Relaxed structures from a DFT study of Mo on Te's site in TeO2 (P41212)

They can include metastable forms and reference structures, such as a clean host or a free molecule. Learned potentials proposed many of the starting structures, and made any amorphous part.

A periodic cell (MoO32Te15, charge +2), relaxed in r2SCAN with forces of up to 0.19 eV/Å left:
48
Lattice="-9.6885 0 0 0 -9.6885 0 -4.8443 -4.8443 7.7035" pbc="T T T"
O -7.946 -6.164 0.436
O -3.15 -6.041 0.371
O -8.099 -1.119 0.425
O -3.321 -1.401 0.502
O -9.089 -8.553 1.392
O -4.118 -8.471 1.373
O -8.939 -3.651 1.382
O -4.332 -3.86 1.58
Te -2.593 -7.113 1.829
Te -7.473 -7.199 1.927
Te -7.531 -2.197 1.866
Te -2.499 -2.194 2.002
O -6.234 -5.495 2.331
O -11.128 -10.232 2.379
O -11.013 -5.484 2.409
O -6.318 -10.223 2.539
O -3.804 -6.467 3.149
O -8.768 -11.402 3.206
O -3.784 -11.505 3.326
O -8.626 -6.659 3.303
Te -4.866 -4.73 3.321
Te -9.853 -9.715 3.705
Te -9.829 -5.016 3.797
Te -5.061 -9.768 3.864
O -11.345 -3.521 4.237
O -11.484 -8.471 4.304
O -6.534 -3.69 4.257
O -6.403 -8.277 4.537
O -10.34 -10.792 5.214
O -5.573 -10.902 5.278
O -10.417 -6.051 5.267
Te -7.067 -12.316 5.722
Te -11.83 -12.095 5.664
Te -11.99 -7.421 5.778
Te -7.198 -7.441 6.041
O -13.198 -4.149 6.122
O -13.329 -8.981 6.263
O -8.533 -8.923 6.287
O -8.273 -4.258 6.307
O -5.639 -5.757 6.844
O -10.742 -12.753 7.053
O -5.858 -12.797 7.121
O -10.889 -8.012 7.212
O -6.187 -8.238 7.391
Mo -14.236 -14.252 7.458
Te -9.541 -14.38 7.628
Te -9.673 -9.67 7.611
Te -14.385 -9.634 7.699

A periodic cell (MoO32Te15, charge -1, atomic moments summing to 0.9 μB), relaxed in r2SCAN with forces of up to 0.18 eV/Å left:
48
Lattice="-9.6885 0 0 0 -9.6885 0 -4.8443 -4.8443 7.7035" pbc="T T T"
O -3.146 -6.005 0.447
O -7.954 -1.083 0.44
O -7.985 -6.099 0.474
O -3.32 -1.176 0.514
O -9.01 -3.579 1.288
O -4.136 -3.578 1.326
O -4.234 -8.401 1.366
O -9.047 -8.439 1.532
Te -7.46 -2.247 1.827
Te -7.414 -7.15 1.946
Te -2.626 -7.147 1.867
Te -2.597 -2.247 1.867
O -6.154 -5.504 2.287
O -11.077 -10.283 2.411
O -6.136 -10.349 2.389
O -10.961 -5.552 2.41
O -8.629 -11.43 3.217
O -3.724 -11.473 3.304
O -3.733 -6.703 3.312
O -8.482 -6.564 3.401
Te -4.98 -9.852 3.783
Te -9.845 -9.791 3.756
Te -9.855 -4.961 3.804
Te -5.155 -5.167 3.907
O -11.396 -3.585 4.219
O -11.421 -8.462 4.33
O -6.578 -8.485 4.27
O -6.682 -3.712 4.344
O -10.362 -10.896 5.195
O -5.534 -10.94 5.206
O -10.42 -6.02 5.259
Te -11.992 -12.223 5.673
Te -12.008 -7.383 5.742
Te -7.101 -7.399 5.728
Te -7.125 -12.275 5.775
O -8.533 -8.857 6.149
O -13.195 -4.115 6.147
O -13.259 -9.03 6.226
O -8.41 -4.161 6.302
O -10.847 -12.745 7.082
O -6.097 -8.258 7.056
O -5.943 -12.739 7.162
O -10.916 -7.902 7.188
O -5.712 -5.745 7.228
Te -9.631 -14.362 7.648
Mo -14.275 -14.237 7.637
Te -14.375 -9.633 7.635
Te -9.564 -9.498 7.632

A periodic cell (MoO32Te15, charge +1, atomic moments summing to 0.7 μB), relaxed in r2SCAN with forces of up to 0.17 eV/Å left:
48
Lattice="-9.6885 0 0 0 -9.6885 0 -4.8443 -4.8443 7.7035" pbc="T T T"
O -3.138 -6.039 0.391
O -8.058 -1.078 0.446
O -7.957 -6.126 0.455
O -3.319 -1.306 0.478
O -8.958 -3.606 1.339
O -9.12 -8.517 1.434
O -4.158 -8.449 1.385
O -4.187 -3.683 1.407
Te -2.587 -7.122 1.845
Te -7.484 -2.21 1.847
Te -7.417 -7.142 1.937
Te -2.616 -2.294 1.923
O -6.16 -5.504 2.297
O -11.114 -10.308 2.382
O -10.97 -5.501 2.384
O -6.246 -10.251 2.467
O -8.679 -11.413 3.216
O -3.724 -6.572 3.241
O -3.794 -11.48 3.31
O -8.55 -6.594 3.33
Te -9.868 -9.764 3.679
Te -5.004 -9.818 3.815
Te -9.839 -4.983 3.793
Te -5.055 -5.037 3.768
O -11.384 -3.564 4.241
O -11.477 -8.507 4.31
O -6.603 -3.694 4.302
O -6.428 -8.291 4.448
O -10.326 -10.862 5.189
O -5.577 -10.908 5.238
O -10.409 -6.06 5.232
Te -11.836 -12.091 5.646
Te -11.999 -7.414 5.743
Te -7.098 -12.283 5.759
Te -7.223 -7.475 5.946
O -13.253 -4.148 6.127
O -13.326 -8.985 6.245
O -8.54 -8.925 6.183
O -8.323 -4.205 6.311
O -5.677 -5.723 7.006
O -10.802 -12.751 7.069
O -5.871 -12.763 7.13
O -10.903 -7.949 7.183
O -6.197 -8.248 7.305
Mo -14.235 -14.233 7.526
Te -9.56 -14.377 7.648
Te -14.387 -9.622 7.681
Te -9.6 -9.566 7.672
